First-principles data

| crystal | symmetry | case | experiment | theory | remark | result |
|---|---|---|---|---|---|---|
| LiBO2 | P21/c | - | volume = 9.26 Å³/atom (diffraction) | PBEsol, at 300 K with vibrations | - | volume at 300 K with vibrations by PBEsol 9.61 Å³ per atom |
| orthorhombic barium tantalum oxynitride (BaTaO2N) | No. 26 | - | - | PBE | - | theoretical least direct gap 1.76 eV |
| orthorhombic W3MnB4 | No. 25 | non-spin-polarized | - | r2SCAN | - | shear modulus 176 GPa; Young's modulus 451 GPa |
| monoclinic V2WO8 | No. 5 | - | - | HSE06 | - | theoretical least direct gap 2.68 eV |
| rhombohedral Li2MnVF6 | No. 146 | - | - | r²SCAN+U | - | volume 10.9 Å³/atom |
| ZrPtGa | Pnma | - | - | r2SCAN | - | bulk modulus 168 GPa |
| rhombohedral LiSmSe2 | No. 166 | - | - | r²SCAN+rVV10 | 4f moments left out | magnetic moment 0.00 μB/atom |
| Ba4Pt2Sn | I-42d | - | - | the learned potential PET-MAD, at its own relaxed structure and not DFT's | - | volume in a learned potential, at its own relaxed structure 35.11 Å³ per atom; formation energy in a learned potential, at its own relaxed structures -0.749 eV per atom; energy above rivals in a learned potential, at its own relaxed structures 126 meV per atom |
| CsK2Lu3O6 | C2/m | - | - | an optimally tuned hybrid (PBE-based, with a spin-orbit correction) | - | theoretical excess of the least direct gap over the band gap, by the optimally tuned hybrid 0.19 eV |
| β-PtBr2 | R-3 | - | - | HSE06 | - | theoretical least direct gap 2.71 eV |
| tetragonal Fe2SiO5 | No. 141 | - | - | r²SCAN+U | - | formation energy -2.18 eV/atom |
| orthorhombic CsCuO | No. 63 | - | volume = 25.60 Å³/atom (diffraction) | PBE | - | volume 27.4 Å³/atom |